DFT (r2SCAN) gives Si_Bi in AuBiK2 [Cmcm] (1 in 8) (remark: doubtful) a theoretical widest band gap in the vicinity of the Fermi level of 0.535 eV.
DFT (r2SCAN) gives v_Zn^{0} in MnO2S2Sr2Zn [Cm] (32-atom cell) a largest displacement of a host atom of 1.499 Å.
DFT (PBEsol) gives a (100)-oriented surface of PdTa3 [Cmmm] (5.2 Å film) a specific surface energy of 2.81 J/m^2.
r²SCAN+rVV10 predicts that Ru3CoAgAl5 [Cm] has a density of states within about 0.4 eV of the Fermi energy of 0.360 states/eV per atom, a spin polarization around the Fermi energy of -20.09 % and a largest atomic spin magnetic moment of 2.066 μB.
hybrid DFT (HSE06) predicts that CdNa2S4Sn [I-4] has a theoretical smallest direct gap of 3.047 eV.
hybrid DFT (HSE06) predicts that the (100) surface of Co3Pt4Ni [I4/mmm] (3.8 Å film) has a net magnetic moment μ of 1.24 μB per atom.
DFT (PBEsol) gives a (110)-oriented surface of GaRuScZr [P4mm] (11.5 Å film) a density of states within about 0.2 eV of the Fermi energy of 0.650 states/eV per atom.
N12 gives CeRu4Sn6 [I-42m] an enthalpy of formation of -0.45 eV/atom.
hybrid DFT (HSE06) gives Ge_Nb^{0} (site 1 of 2) in GeNb4Se8 [P-1] (26-atom cell) a density of states within about 0.4 eV of the Fermi energy of 0.290 states/eV per atom.
DFT (r2SCAN) gives a (100)-oriented surface of Pd5Pt [C2/m] (4.5 Å film) an E_vac − E_F of 5.32 eV.
DFT (r2SCAN) predicts that Cd4MgY2 [C2/m] has an enthalpy of formation of -0.31 eV/atom.
DFT (PBEsol) gives a (101)-oriented surface of HfMoSi4 [P4/mmm] (12.0 Å film) a theoretical band gap of 0.00 eV.
hybrid DFT (HSE06) predicts that a (010)-oriented surface of CdSSeZn [Pm] (6.0 Å film) has an EA of 3.48 eV.
HSE12s gives Al7La2Mg [P-4m2] a density of states within about 0.4 eV of the Fermi energy of 0.399 states/eV per atom.
r²SCAN+D3(BJ) predicts that v_Rh^{0} (11-fold site) in Ga2Mg5Rh4 [P-1] (33-atom cell, from the pure elements) has a formation enthalpy of 2.05 eV.
r²SCAN+SOC gives Pb_In (9-fold site) in AgIn5 [I4/mcm] (1 in 20) (remark: doubtful: it includes the strain energy of another functional's geometry) an energy of substitution of 0.25 eV.
PBEsol+SOC gives Fe7Co [P4/mmm] a net magnetic moment μ of 2.23 μB per atom.
rVV10 predicts that Cd_Hf in NaCl-type CHf (1 in 16) has a density of states within about 0.4 eV of the Fermi energy of 0.224 states/eV per atom.
DFT (r2SCAN) predicts that L10 NiPt [P4/mmm] has a density of states within about 0.4 eV of the Fermi energy of 1.040 states/eV per atom, a spin polarization around the Fermi energy of -55.93 % and a largest atomic spin magnetic moment of 0.881 μB. In the lab, Ni0.5Pt0.5 (alloy, Fm-3m) shows an ordered moment of 0.28 μB (for Ni, magnetic diffuse neutron scattering).
r²SCAN+D3(BJ) gives v_In^{0} (site 1 of 5) in GaIn5PSb5 [Cm] (36-atom cell) a theoretical gap between the highest occupied and lowest unoccupied levels of 0.000 eV.
BLYP gives a (0001)-oriented surface of Ba3MnN3 [P63/m] (13.6 Å film) a density of states within about 0.2 eV of the Fermi energy of 0.476 states/eV per atom, a spin polarization around the Fermi energy of 65.78 % and a largest atomic spin magnetic moment of 1.090 μB.
DFT (r2SCAN) gives v_Al^{0} (site 2 of 4) in Al4GaInP6 [P3m1] (36-atom cell) a theoretical widest band gap in the vicinity of the Fermi level of 0.956 eV and a theoretical gap between the highest occupied and lowest unoccupied levels of 0.000 eV.
DFT (PBEsol) predicts that a (101)-oriented surface of AuIrSn4 [P4/mmm] (3.8 Å film) has a specific surface energy of 0.70 J/m^2.
DFT (LDA) gives a (001)-oriented surface of Ag2O4P [Fddd] (8.9 Å film) (remark: doubtful: it includes the strain energy of another functional's geometry) a specific surface energy of 0.96 J/m^2.